Simulation summary

BEEF-vdW run on AuV (P4/nmm) finished: net magnetization = 0.0 μ_B/atom
PBEsol+SOC run on Pt₆Rh₄NdLa (Immm) finished: net magnetization = 0.2 μ_B/atom
PBEsol run on InNi₃ (Pm3̄m) finished: net magnetization = 0.2 μ_B/atom
r2SCAN run on VPdPt2 (P4/mmm) finished: net magnetization = 0.3 μ_B/atom
rVV10 run on MnMgSi (P4/nmm) (remark: not the ground state) finished: net magnetization = 0.6 μ_B/atom
LDA run on Ba4MnZn3Ge4 (I-42m) finished: net magnetization = 0.4 μ_B/atom
v2-sregTM run on CoCdOS (P4/nmm) finished: net magnetization = 0.2 μ_B/atom
PBEsol run on HfMnAu4 (P4/mmm) finished: net magnetization = 0.7 μ_B/atom
r2SCAN run on SnCoSm₃ (Pm3̄m) (remark: doubtful) finished: net magnetization = 3.4 μ_B/atom
r2SCAN run on L12 MnNi3 (Pm-3m), +1% uniaxial strain along [110] finished: net magnetization = 1.4 μ_B/atom [experiment: unstrained MnNi3 (Cu3Au type, Pm-3m): saturation moment per atom = 1.1 μB (0 K, ordered)]
WC run on NiLiMg₂ (P4/mmm), using the Mg₂PdNi cell parameters finished: net magnetization = 0.0 μ_B/atom
r2SCANh run on Cs2BaMnBr6 (P-3m1) finished: net magnetization = 0.5 μ_B/atom
LDA run on CrCuTe4 (P2/m), +3% biaxial strain in the (100) plane finished: net magnetization = 0.5 μ_B/atom
PBEsol run on NiZrF6 (R-3) finished: net magnetization = 0.2 μ_B/atom
r2SCAN run on FeCoNi4 (Pmm2) finished: net magnetization = 1.3 μ_B/atom
rev-vdW-DF2 run on LiNi₅ (P4/mmm) finished: net magnetization = 0.4 μ_B/atom
PBEsol+SOC run on ZnCoMn₂ (P4mm), (100) plane strained biaxially by -1.5% finished: net magnetization = 1.6 μ_B/atom
PBEsol+SOC run on AuBe5-type Ni₅Zr finished: net magnetization = 0.1 μ_B/atom
HSE06 run on GaNi₂Ti₃ (P4/mmm), using the Sc₃Ni₂Ga cell parameters finished: net magnetization = 0.6 μ_B/atom
PBEsol run on MnSr₂O₃ (Immm), using the Sr₂CuO₃ cell parameters finished: net magnetization = 0.5 μ_B/atom
MVS run on CuFr₂Cl₅ (P4/mmm) finished: net magnetization = 0.1 μ_B/atom
HISS run on L10 PtFe finished: net magnetization = 1.9 μ_B/atom [experiment: net moment = 1.7 μB/atom]
N12 run on VSTe (P3m1) finished: net magnetization = 0.3 μ_B/atom
r2SCAN run on GaNi₂Ag (P4/mmm), using the PdNi₂Ga cell parameters finished: net magnetization = 0.0 μ_B/atom